Computed values

[PBEsol+D3(BJ)] BaBe2N2 (I4/mcm): calculated minimum vertical band gap = 1.148 eV
[HISS] CaAgF3(11-20) surface (R3c), film 5.9 angstroms in thickness: calculated minimum vertical band gap = 5.321 eV
[HSE06+D3(BJ)] InGaSe3 (P2_1/m), two-dimensional crystal, layer count 1: calculated minimum vertical band gap = 1.942 eV
[HSE06] BaNiO3(11-20) surface (P6_3mc), film 11.2 angstroms in thickness: calculated minimum vertical band gap = 2.674 eV
[optB88-vdW] ordered Rb0.5Li0.5Br(100) surface (Immm), film 10.7 angstroms in thickness: calculated minimum vertical band gap = 3.748 eV
[r2SCAN] KTlCl2 (Fm-3m): calculated minimum vertical band gap = 4.760 eV
[N12-SX] ordered Hf0.4Zr0.6Se2 (C2/m): calculated minimum vertical band gap = 1.211 eV
[r2SCAN+D4] ordered Mg0.4Zn0.6S(100) surface (Imm2), film 7.7 angstroms in thickness: calculated minimum vertical band gap = 3.403 eV
[HISS+SOC] ordered In0.2Al0.8Sb(100) surface (I-4m2), film 4.4 angstroms in thickness: calculated minimum vertical band gap = 1.993 eV
[HSE06+D3] PbZnTe2 (R3m), two-dimensional crystal, layer count 1: calculated minimum vertical band gap = 2.115 eV
[r2SCAN] K2Ti2O5(010) surface (C2/m), film 5.7 angstroms in thickness: calculated minimum vertical band gap = 4.085 eV
[HSE03] Cs2PtF6 (P-3m1), (11-20) surface, 9.3 Å film: calculated minimum vertical band gap = 4.124 eV
[r2SCAN] CdIn4As4Se(11-20) surface (R3m), film 8.6 angstroms in thickness: calculated minimum vertical band gap = 1.197 eV
[LDA] InAl3P2As2(010) surface (Cm), film 8.0 angstroms in thickness: calculated minimum vertical band gap = 1.559 eV
[r2SCAN+rVV10+SOC] BaTiO3 (P21/m), (001) surface, 12.6 Å film: calculated minimum vertical band gap = 4.257 eV [measured: bulk BaTiO3 (tetragonal, P4mm): smallest direct gap 3.05 eV (single crystal, 298 K, from k^2 extrapolation, optical absorption edge)]
[HSE06] α-Zr2N2S: calculated minimum vertical band gap = 2.618 eV
[HSE06] RbNaO (P4/nmm): calculated minimum vertical band gap = 3.715 eV
[rev-vdW-DF2] Mg2ZnSSe2(100) surface (Cmc2_1), film 12.3 angstroms in thickness: calculated minimum vertical band gap = 2.434 eV
[LDA] Ca2BiF(110) surface (P2_1/c), film 10.6 angstroms in thickness: calculated minimum vertical band gap = 0.816 eV
[LDA] stishovite (SiO2) (P4_2/mnm), (100) face, film 4.2 angstroms in thickness: calculated minimum vertical band gap = 4.724 eV [measured: bulk SiO2 (P42/mnm): optical gap 8.75 eV (single crystal, 290 K, optical absorption threshold)]
[r2SCAN] CuIn2AsTe2(100) surface (I-4m2), film 4.4 angstroms in thickness: calculated minimum vertical band gap = 0.620 eV
[r2SCAN+D3(BJ)] Ga3Al2N2P3(100) surface (I-4m2), film 3.6 angstroms in thickness (remark: doubtful: the cells may differ in a second way, such as a distortion that only some of them made, so their differences needn't come from the stated change): calculated minimum vertical band gap = 1.409 eV
[HSE06] NaAg2TlSe2(11-20) surface (P-3m1), film 11.1 angstroms in thickness: calculated minimum vertical band gap = 1.216 eV
[HSE06] MgTiN2(10-10) surface (R-3m), film 3.5 angstroms in thickness: calculated minimum vertical band gap = 1.740 eV